Within LDA, a nanosheet of InSe in R3m, #160 (1L) is found to have a calculated band gap of 1.51 eV. In experiments on InSe (R3m), the band gap is 1.67 eV (nanostructure, 3 layers, 300 K, Photoluminescence).

Within PBE+D3(BJ), VSnS4 in P2/m is found to have a calculated band gap of 0.00 eV.

Within r2SCAN0, CdCsBr$_3$ in P6$_3$/mmc, #194 is found to have a calculated band gap of 5.30 eV. In experiments on CdCsBr3 (P63/mmc), the optical gap is 4.1 eV (experimental value quoted from earlier work).

The (010) surface of fergusonite YNbO4 in C2/c (16.4 Å film) was studied in PBE, where its calculated band gap equals 3.25 eV. Experiment gives bulk YNbO4 (C2/c) a band gap of 4.4 eV (transmittance).

Within HSE06, BiGeSbTe4 in R3m (remark: doubtful: the step to a band edge, which was taken from another method's bands, may not hold here) is found to have a calculated band gap of 0.28 eV. Experimentally, BiGeSbTe4 (trigonal, R-3m) has a band gap of 0.2 eV.

TiO$_2$-II in Pbcn, #60 was studied in B3LYP, where its calculated band gap equals 4.38 eV. Measurements on TiO2 (Pbcn) find an optical gap of 3.18 eV (nanostructure, roughly, taken as an indirect gap, at an unstated temperature, by EELS and diffuse reflectance, on a nanocrystalline powder).

The (010) surface of Ta2O5 in Cmmm (6.6 Å film) was studied in PBE0@PBE, where its calculated band gap equals 4.41 eV. In experiments on bulk Ta2O5 (phase not stated), the band gap is 3.9 eV.

Within HSE06@PBE, a (001)-oriented surface of SnGeO$_4$ in I4$_1$/a, #88 (t$_{film}$ = 8.2 Å) is found to have a calculated band gap of 2.60 eV.

The (010) surface of Si2GeN4 in P21/m (5.9 Å film) was studied in HSE06@PBE, where its calculated band gap equals 2.98 eV.

Within PBEsol, BaSrTi2O6 in R3m is found to have a calculated band gap of 2.05 eV. When Ba0.5Sr0.5TiO3 (alloy, Pm-3m) is measured, the optical gap is 3.2 eV (film, spin-coated at 8000 rpm on Si, annealed at 850 C, Tauc plot from reflectance).

Within AM05, a (010)-oriented surface of MoNb in Cmmm, #65 (t$_{film}$ = 4.6 Å) is found to have a calculated band gap of 0.00 eV.

AlGaAsSb in R3m, #160 was studied in PBE, where its calculated band gap equals 0.24 eV.